{"compound": "Ti₅Ge₃", "space_group": "P6₃/mcm", "method": "PBE0", "atomic volume [Å3/atom]": 15.8, "measured": "volume = 16.06 Å³/atom (diffraction)"}
{"compound": "C14 ScMn₂", "space_group": "P6₃/mmc", "method": "LDA", "atomic volume [Å3/atom]": 12.9}
{"compound": "monoclinic HfO₂", "method": "BLYP", "atomic volume [Å3/atom]": 12.2, "measured": "volume = 11.53 Å³/atom (diffraction)"}
{"compound": "spinel ZnSc₂S₄", "method": "r2SCAN0", "atomic volume [Å3/atom]": 20.6}
{"compound": "B33 ZrNi", "space_group": "Cmcm", "method": "LAK", "atomic volume [Å3/atom]": 17.4, "measured": "volume = 16.65 Å³/atom (diffraction)"}
{"compound": "Mn₁₅Si₂₆", "space_group": "I4̄2d", "method": "GGA-PBEsol", "atomic volume [Å3/atom]": 11.6, "measured": "volume = 12.18 Å³/atom (diffraction)"}
{"compound": "Li2SiO3", "space_group": "Cmc21", "method": "B3LYP", "atomic volume [Å3/atom]": 10.0, "measured": "volume = 9.83 Å³/atom (298 K, diffraction)"}
{"compound": "Cs₂TeI₆", "space_group": "Fm3̄m", "method": "RPBE", "atomic volume [Å3/atom]": 57.9}
{"compound": "demicheleite-(I) (BiSI)", "space_group": "Pnma", "method": "SCAN", "atomic volume [Å3/atom]": 32.1, "measured": "volume = 29.62 Å³/atom (diffraction)"}
{"compound": "CdI2-type GeI₂", "space_group": "P3̄m1", "method": "HSE06+D3", "atomic volume [Å3/atom]": 33.8, "measured": "GeI2 (P-6m2): volume = 32.94 Å³/atom (diffraction)"}
{"compound": "B2 LaMg", "method": "B3LYP", "atomic volume [Å3/atom]": 32.3, "measured": "volume = 31.05 Å³/atom (diffraction)"}
{"compound": "LuAu₂", "space_group": "I4/mmm", "method": "RPBE", "atomic volume [Å3/atom]": 21.0}
{"compound": "NaAl11O17", "space_group": "P63/mmc", "method": "revPBE", "atomic volume [Å3/atom]": 11.1, "measured": "volume = 10.53 Å³/atom (diffraction)"}
{"compound": "Cs2Hg3I8", "space_group": "Cm", "method": "revPBE", "remark": "it relaxed far from the starting structure", "atomic volume [Å3/atom]": 62.7, "measured": "volume = 45.23 Å³/atom (294 K, diffraction)"}
{"compound": "ReSi", "space_group": "P213", "method": "GGA-PBEsol", "atomic volume [Å3/atom]": 13.5, "measured": "volume = 13.61 Å³/atom (diffraction)"}
{"compound": "AgBiP₂Se₆", "space_group": "R3̄", "method": "r²SCAN", "atomic volume [Å3/atom]": 27.2, "measured": "volume = 25.30 Å³/atom (293 K, diffraction)"}
{"compound": "rock salt ScN", "space_group": "Fm3̄m", "method": "r²SCAN", "atomic volume [Å3/atom]": 11.4, "measured": "volume = 11.39 Å³/atom (diffraction)"}
{"compound": "ICl", "space_group": "P2₁/c", "method": "LDA", "atomic volume [Å3/atom]": 29.9, "measured": "volume = 35.72 Å³/atom (diffraction)"}
{"compound": "wurtzite BeO", "space_group": "P63mc", "method": "BEEF-vdW", "atomic volume [Å3/atom]": 7.1, "measured": "volume = 6.90 Å³/atom (diffraction)"}
{"compound": "AuCu3-type YPt₃", "method": "vdW-DF3-opt2", "atomic volume [Å3/atom]": 17.1, "measured": "volume = 16.84 Å³/atom (diffraction)"}
{"compound": "BaSnS₂", "space_group": "P2₁/c", "method": "MS2", "atomic volume [Å3/atom]": 29.5, "measured": "volume = 28.57 Å³/atom (diffraction)"}
{"compound": "CeSi", "space_group": "Pnma", "method": "GGA-PBE", "atomic volume [Å3/atom]": 23.3, "measured": "volume = 24.42 Å³/atom (diffraction)"}
{"compound": "WAl4", "space_group": "Cm", "method": "revPBE", "atomic volume [Å3/atom]": 16.4}
{"compound": "CrB-type NiB", "method": "AM05", "atomic volume [Å3/atom]": 7.8, "measured": "volume = 8.02 Å³/atom (diffraction)"}